Calculated properties

- cubic HgTe [F-43m]: DFT-LDA average volume per atom 33 Å³/atom; vs lab value: volume = 33.70 Å³/atom (diffraction)
- BiO2 [P42/mnm], +3.6% uniaxial strain along [001]: PET-OMat-S (machine-learned potential) average volume per atom 16 Å³/atom; vs lab value: unstrained BiO2 (P21/m): volume = 23.80 Å³/atom (298 K, diffraction)
- orthorhombic CsInSeTe [Pmm2]: PET-MAD-S 1.6 (machine-learned potential) average volume per atom 43 Å³/atom
- InGa2Al3Sb6 [P31m]: DFT (PBE) average volume per atom 31 Å³/atom
- monoclinic Tl3AsSe2S [Cm], -1.6% [001] uniaxial strain: DFT (PBE) average volume per atom 31 Å³/atom
- tetragonal MgGeSn2N4 [I-4]: PET-MAD-S 1.6 (machine-learned potential) average volume per atom 14 Å³/atom
- hexagonal K5AgSe3 [P-62m], under biaxial strain of +0.75% in the (0001) plane: PBE+D3(BJ) average volume per atom 36 Å³/atom
- EuNb3W3Sn5 [R-3m]: PBE+U average volume per atom 21 Å³/atom
- rhombohedral SrCaO2 [R-3m]: DFT (PBE) average volume per atom 16 Å³/atom
- tetragonal Bi2O2Se [I4/mmm]: DFT-LDA average volume per atom 18 Å³/atom; vs lab value: volume = 18.49 Å³/atom (diffraction)
- Zn2STe [P-4m2], -1.5% biaxial strain in the (110) plane: rev-vdW-DF2 average volume per atom 24 Å³/atom
- trigonal Ga3AlP3Sb [P3m1], under biaxial strain of -1.5% in the (10-10) plane: DFT (PBEsol) average volume per atom 22 Å³/atom
- anti-Ruddlesden-Popper Ca4P2O: DFT (r2SCAN) average volume per atom 22 Å³/atom
- Pb4SSe3 [P4/mmm]: DFT (r2SCAN) average volume per atom 29 Å³/atom
- rhombohedral In2AlGaO6 [R3], external pressure of 12 GPa: MACE-MPA-0 (machine-learned potential) average volume per atom 10 Å³/atom
- orthorhombic Zn2SnO4 [Pbam], under biaxial strain of +1% in the (001) plane: DFT (PBEsol) average volume per atom 12 Å³/atom